Simulation summary

crystal  symmetry  case  method  remark  result  observed
orthorhombic HgCu2SiS2Se2  Fmm2, #42  -  LDA  -  calculated direct gap E_g,dir 0.375 eV  -
trigonal SnGeSi4  P3m1, #156  P = 2 GPa  LDA  doubtful: the gap is so narrow that the bands may be crossed or inverted  calculated direct gap E_g,dir 0.210 eV  -
tetragonal LaOI  P4/nmm, #129  -  LDA (VWN)  -  calculated direct gap E_g,dir 3.118 eV  optical gap = 4.82 eV (powder, diffuse reflectance edge)
tetragonal SiSe2  I-42d, #122  -  GW (G₀W₀@HSE06)  -  calculated direct gap E_g,dir 3.978 eV  -
tetragonal RbKCaH4  I4mm, #107  under +1.8% shear between [001] and [100]  HSE06  -  calculated direct gap E_g,dir 4.519 eV; ΔE vs. the undeformed cell 0.252 meV per atom; shear stress 0.218 GPa  -
thortveitite (Sc2Si2O7)  -  -  LDA  -  calculated direct gap E_g,dir 4.446 eV  -
tetragonal ordered Mg0.5Zn0.5O  P-4m2, #115  [001] axis strained uniaxially by -2%  BLYP  -  calculated direct gap E_g,dir 2.025 eV  Mg0.5Zn0.5O (alloy, P63mc): band gap = 4.5 eV (film)
half-Heusler LuNiSb  -  P = 12 GPa  r2SCAN  -  calculated direct gap E_g,dir 1.505 eV  -
tetragonal InAl2PAs2  I-4m2, #119  [110] axis strained uniaxially by -2%  HSE06  -  calculated direct gap E_g,dir 2.011 eV  -
monoclinic LaGaSe2  P21, #4  +3% biaxial strain in (001), no Poisson relaxation  B1WC  -  calculated direct gap E_g,dir 1.516 eV  -
Mg3Zn2S3Se2  R3m  -0.75% uniaxial strain along [1-100]  HSE06  -  calculated direct gap E_g,dir 3.141 eV  -
orthorhombic ordered In0.25Ga0.75N  Pmm2, #25  -  r2SCAN  -  calculated direct gap E_g,dir 1.257 eV  In0.25Ga0.75N (alloy, P63mc): band gap = 2.55 eV (film, 105 nm, 295 K, optical transmission)